First-principles data

[SevenNet-l3i5 (machine-learned potential)] AlCoFeV(110) surface (F-43m, cubic), 7.9 Å thick film: surface energy per unit area = 2.02 J/m²
[DFT-PBE] B3 magnesium oxide(110) surface, 9.6 Å thick film: calculated VBM–CBM gap = 3.03 eV; vs measured: bulk MgO (Fm-3m): band gap = 7.8 eV
[PBE0@PBE] Cd2As2O7, (110) film, about 11 Å thick, with Se for the outermost O: E_vac − E_CBM = 3.94 eV
[DFT (r2SCAN)] zinc-blende aluminum arsenide (F-43m, cubic), neutral point defect v_Al, 32-atom simulation cell, Al-rich chemical potentials (remark: doubtful: it includes the strain energy of another functional's geometry): formation enthalpy = 4.73 eV
[DFT (LDA)] face-centered cubic ruthenium, vanadium at a substitutional site, 1 out of 27: electronic DOS in a window of about ±0.4 eV centered on the Fermi energy = 1.082 states/eV per atom
[WC] B3N2P (Cm, monoclinic), neutral point defect P_N (site 4 of 4), 36-atom host supercell, chemical potentials taken from the elemental phases (remark: doubtful: it includes the strain energy of another functional's geometry): formation enthalpy = 3.81 eV
[DFT-PBE] InLiN4Nb2 (F222, orthorhombic): electronic DOS in a window of about ±0.4 eV centered on the Fermi energy = 0.308 states/eV per atom
[PBE+D3(BJ)] β-PbO (Pbcm), sheet, 4 layers: cleavage energy Ecl = 0.42 J/m²
[DFT-PBE] In2N5Sc3 (Immm, orthorhombic): calculated VBM–CBM gap = 1.13 eV
[hybrid DFT (HSE06)] Bi2O6Sr(11-20) surface (P-31m, trigonal), 8.4 Å thick film: valence band maximum below the vacuum level = 8.13 eV
[DFT (r2SCAN)] CoNi3Si8 (P4/mmm): electronic DOS in a window of about ±0.4 eV centered on the Fermi energy = 0.164 states/eV per atom
[DFT (LDA)] SSeZn2(11-20) surface (R3m, rhombohedral), 7.8 Å thick film: valence band maximum below the vacuum level = 6.00 eV
[DFT (r2SCAN)] In2PSb(11-20) surface (P3m1, trigonal), 4.4 Å thick film: E_vac − E_CBM = 3.58 eV
[MACE-MPA-0 (machine-learned potential)] Ge5N8Si (F-43m, cubic), neutral point defect v_Ge (4-fold site), 28-atom host supercell, chemical potentials taken from the elemental phases: formation enthalpy = 6.04 eV
[DFT (r2SCAN)] HfSe2Te2Zr (P3m1, trigonal), point defect I_Se (next to 3 Hf), 1 out of 8 (remark: doubtful): electronic DOS in a window of about ±0.4 eV centered on the Fermi energy = 0.217 states/eV per atom
[AM05] CHfN2Zr2 (P-3m1, trigonal), point defect B_C, 1 out of 4 (remark: doubtful: it includes the strain energy of another functional's geometry): substitutional energy = 0.92 eV
[PET-MAD-S 1.6 (machine-learned potential)] Na2Se3 (Cmc21), (110) surface, 5.8 Å film: surface energy per unit area = 0.19 J/m²
[SevenNet-l3i5 (machine-learned potential)] O3-NaO2Rh, neutral point defect v_O, 28-atom supercell at -3% equibiaxial strain parallel to (0001), pure elements as reservoirs: formation enthalpy = 3.09 eV
[vdW-DF-cx] Cu4TiW3 (I4mm, tetragonal): electronic DOS in a window of about ±0.4 eV centered on the Fermi energy = 0.799 states/eV per atom, mixing enthalpy with respect to P4/nmm TiCu and P4/nmm WCu = 27.03 meV per atom
[hybrid DFT (HSE06)] SiC (silicon carbide) (Cm, monoclinic), point defect Al_Si (site 6 of 6), 1 out of 12: calculated widest DOS gap near the Fermi level EF = 0.967 eV, calculated energy of the lowest unoccupied state relative to the highest occupied state = 0.000 eV; vs measured: undoped SiC (4H, P63mc): band gap = 3.23 eV (approximate)
[DFT-PBEsol] O4RuW (Cmmm, orthorhombic): atomic volume = 10.7 Å^3/atom
[r²SCAN+rVV10] MnRb2S2 (Ibam, orthorhombic), point defect Cu_Mn, 1 out of 6 (remark: not the ground state): net spin magnetic moment per cell = 24 μB, maximum spin magnetic moment on a single atom = 4.208 μB
[DFT (r2SCAN)] MgO6Zn5 (Cm, monoclinic), point defect Fe_Zn (site 3 of 5), 20% Fe doping: a-axis length = 11.91 Å, b-axis length = 3.282 Å, unit-cell edge length c = 7.560 Å, ⟨dNN⟩ (dopant site, 4-fold coordination) = 1.982 Å, atomic volume change ΔΩ/Ω0 = 0.985 %
[DFT-PBEsol] O6Sr2TiZr(100) surface (I4/m, tetragonal), 5.6 Å thick film: E_vac − E_CBM = 1.86 eV
[DFT-PBEsol] CoCu (P-6m2), (11-20) surface, 7.5 Å film: electronic DOS in a window of about ±0.2 eV centered on the Fermi energy = 1.138 states/eV per atom, spin polarization near EF = -74.05 %, maximum spin magnetic moment on a single atom = 1.868 μB
[PBE+D3(BJ)] S4Se3TeTi4 (P3m1, trigonal), atomically thin sheet, 3-layer: calculated VBM–CBM gap = 0.00 eV
[DFT-PBEsol] In3N6Sc2Y(100) surface (C2/m, monoclinic), 9.8 Å thick film: E_vac − EF = 4.38 eV
[revPBE] CdS2SeZn2(100) surface (Imm2, orthorhombic), 8.0 Å thick film (remark: doubtful: it includes the strain energy of another functional's geometry): surface energy per unit area = 0.31 J/m²
[DFT-PBE] HfS2 (hafnium disulfide), atomically thin sheet: valence band maximum below the vacuum level = 6.61 eV
[rev-vdW-DF2] Mo3SSeTe6W (Pm, monoclinic): atomic volume = 23.9 Å^3/atom
[DFT-PBEsol] herzenbergite (tin monosulfide), (010) surface, 6.0 Å thick film: E_vac − E_CBM = 4.35 eV; vs measured: SnS (Pnma): electron affinity = 3.65 eV (single crystal, 300 K, XPS and IPES)
[DFT-PBEsol] η-AuSn4 (Ccce), (001) surface, 6.7 Å film (remark: doubtful): electronic DOS in a window of about ±0.2 eV centered on the Fermi energy = 0.566 states/eV per atom